Simulation summary

PBE0 predicts that SnSi$_{7}$ (P$\bar{4}$m2) (+2.4% biaxial strain in the (001) plane) has a computed bandgap of 1.37 eV. HSE06 predicts that perovskite KTO has a computed bandgap of 3.51 eV. Measurements on it find a band gap of 3.5 eV (powder, diffuse reflectance). HSE03 predicts that HfPdCuIn (F$\bar{4}$3m) (+4.5% biaxial strain in the (110) plane, other dimensions held) has a computed bandgap of 0.00 eV. HSE06 gives lanthanum(III) selenide (La$_{2}$Se$_{3}$) (R$\bar{3}$c) a computed bandgap of 3.13 eV. Experiment gives La2Se3 (I-43d) a band gap of 2.3 eV. PBEsol0 gives Ti$_{2}$Sn$_{2}$Te$_{3}$SSe$_{4}$ (P1) (+3.6% shear strain between [010] and [001]) a computed bandgap of 1.56 eV. DD-RSH-CAM predicts that TiSi3C4 (P3m1) (+0.8% uniaxial strain along [0001]) has a computed bandgap of 1.61 eV. r²SCANh predicts that Ga$_{2}$Se$_{2}$Te (I4$_{1}$md) (-1.5% biaxial strain in the (110) plane) has a computed bandgap of 2.61 eV. HSE06 predicts that Na$_{2}$AuF (R$\bar{3}$m) has a computed bandgap of 0.00 eV. OFR2 gives SrAuIn$_{2}$Ge (I4mm) (+1% uniaxial strain along [110], other dimensions held) a computed bandgap of 0.00 eV. GW (G0W0@PBEsol) gives Li$_{6}$Br$_{2}$ICl$_{3}$ (P1) a computed bandgap of 6.94 eV. SCAN predicts that AgCuAl$_{6}$ (Fm$\bar{3}$m) has a computed bandgap of 0.00 eV. HSE06 predicts that KAg$_{2}$RhF$_{6}$ (R$\bar{3}$) has a computed bandgap of 3.79 eV.